Simulation summary

r2SCAN+rVV10 gives AlCs₃Te₃ (P2₁/c, #14) a density of 4.33 g/cm³, an energy above competing phases of -68 meV/atom and a cohesive energy of 3.12 eV/atom.

r2SCAN+rVV10 predicts that ThAsS (P4/nmm) has a calculated band gap of 0.00 eV.

HSE with spin-orbit coupling, exact exchange interpolated by composition predicts that GaIn₃As₄ under −1.5% strain has a height of the lowest X or L valley of 0.571 eV.

r²SCAN gives rock-salt AsPu a largest atomic moment of 4.81 μB, a magnetisation of 0.00 T, a size of the spin polarisation at Fermi level of 0.0 % and a lead of parallel spins over the best other order of -21 meV per magnetic atom. Experimentally, it has an ordered moment of 0.75 μB (single crystal, for Pu, neutron diffraction) and a saturation moment per atom of 0.335 μB.

GGA-PBEsol gives Cu₂MnNi₂ (I4/mmm, #139) an energy of formation of -0.03 eV per atom.

HSE06 defect energies in mass action gives 4H-SiC, doped with 10^18.8 cm⁻³ Al, grown at 2200 °C with anion share 1 a log10 of the holes per cm³ of 17.65, a log10 of the compensating charge per cm³ of 14.34 and a supersaturation of -1.31 eV.

r2SCAN+rVV10 predicts that LaIrGe (P4/nmm) has a net moment of 0.00 μB per atom.

BEEF-vdW predicts that VAlB (Cmcm) (compare: mixture) has a formation energy in BEEF-vdW of -0.536 eV per atom, a spread of the formation energy over BEEF-vdW's ensemble of 0.072 eV per atom, a spread of the energy above the mixture of its competing phases of 14 meV per atom and a share of the ensemble in which it lies below the mixture of its competing phases of 0.0 %.

HSE06 predicts that Cl₂SW₂ (Cmcm, #63) has a calculated band gap of 2.06 eV.

Our DFT code (PBE) gives the Cu/Ir(111) surface (T = 150 °C, p = 100 Pa) (remark: counted from water less hydrogen) an energy of adsorbed O of 0.54 eV.

VASP (PBE, half hole) predicts that Cl–Si(O)–NH–Si–OH dimers under +1.2% strain has a Si 2p shift of the right atom of 1.29 eV.

r2SCAN+rVV10 gives the (101) surface of tetragonal Mo2B (I4/mcm) a work function of 4.13 eV.